TiGeTe2Se (space group Pnma)
functional: r2SCAN+D4
formation enthalpy: -0.6 eV atom⁻¹

LaGaSi (space group No. 109)
functional: PBE
formation enthalpy: -0.7 eV atom⁻¹

V₃Ni₄Sb₄ (space group No. 121)
functional: r2SCAN+rVV10
volume per atom: 18 Å³/atom

RbCrSnO4 (space group Pm)
functional: r2SCAN+U
maximum local magnetic moment: 2.49 Bohr magnetons
magnetization: 0.00 T
energy of the lowest non-ferromagnetic order relative to the ferromagnetic state: -6 meV per magnetic atom

Nb₄N₅ (space group No. 87)
functional: r2SCAN+rVV10
total magnetic moment per atom: 0.0 μB per atom

NaTlPdF₆ (space group No. 146)
functional: r2SCAN
maximum local magnetic moment: 1.39 Bohr magnetons
magnetization: 0.00 T
energy of the lowest non-ferromagnetic order relative to the ferromagnetic state: -21 meV per magnetic atom

CsCuBr₃ (space group No. 139)
functional: HSEsol
theoretical VBM–CBM gap: 0.7 eV
experiment: CsCuBr3 (orthorhombic, face-sharing octahedral dimers, C2221): band gap 1.8 eV (powder, 300 K, diffuse reflectance UV-Vis)

K₂BeICl₃ (space group No. 4)
functional: G0W0 from r2SCAN, before the exciton
theoretical fundamental gap from G0W0 without electron–hole interaction: 7.32 eV

LiSrN (space group No. 131)
functional: r2SCAN+rVV10
mass density: 3.37 g cm⁻³
energy relative to competing phases: -16 meV atom⁻¹
cohesive energy of the solid: 3.43 eV atom⁻¹

Nb₃Ir₄Sn₄ (space group No. 215)
functional: r2SCAN
volume per atom: 22 Å³/atom

GdIrGe2 (space group Immm)
functional: r2SCAN
volume per atom: 19 Å³/atom

defect stannite CdIn₂Te₄
functional: HSEsol
theoretical direct band gap: 1.32 eV
theoretical E_gap with SO coupling: 1.03 eV
mass density: 5.88 g cm⁻³
energy relative to competing phases: -16 meV atom⁻¹
experiment: CdIn2Te4 (I-4): smallest direct gap 1.25 eV, band gap 1.15 eV (293 K, indirect, unpolarized, optical absorption); CdIn2Te4 (defect chalcopyrite, I-4): density 5.9 g/cm³